According to vdW-DF2, HfPd [P2$_{1}$/m] has a formation energy of -0.63 eV/atom. As measured, HfPd (Cmcm) has a formation enthalpy of -134.8 kJ/mol, or -0.6986 eV/atom (high-temperature mixing calorimetry at 1400 K).
At the HSE06 hybrid DFT level, NaYSe$_{2}$ [P$\bar{3}$m1] (in the NaInSe$_{2}$ lattice) shows a calculated direct band gap of 3.406 eV.
According to r2SCAN meta-GGA, TaVN [P$\bar{3}$m1] has a resistivity ρ at 300 K of 34.5 μΩ cm.
According to r2SCAN meta-GGA, NiRhF$_{6}$ [R$\bar{3}$] (-1.2% isotropic strain within the (0001) plane) has a magnetization M of 0.38 μ_B/atom.
At the r2SCAN meta-GGA level, Co2CuAl [Fmmm] shows a density of states within about 0.4 eV of the Fermi energy of 0.476 states/eV per atom, a near-E$_{F}$ spin polarization of -30.92 % and a maximum local spin moment of 1.534 μB.
At the EAM (force field) level, CuAg8 [I4/mmm] shows a cell volume per atom of 16.6 A^3/atom.
According to HSE06 hybrid DFT, Cu2ZnGeTe3S [Cm] has a calculated band gap of 0.59 eV.
According to PET-MAD-S 1.6+D3(BJ) (machine-learned potential), Rb$_{2}$CaThSe$_{4}$ [P2/m] has an isotropic shear modulus μ (Hill approximation) of 24.95 GPa, a Hill-averaged Young's modulus of 60.83 GPa, a Voigt-Reuss-Hill Poisson ratio ν$_{VRH}$ of 0.219, a polycrystalline longitudinal sound velocity of 3.743 km/s, a transverse sound velocity v$_{t}$ of the polycrystalline aggregate of 2.244 km/s and an elastic-constant Debye temperature T$_{D}$ of 233.3 K.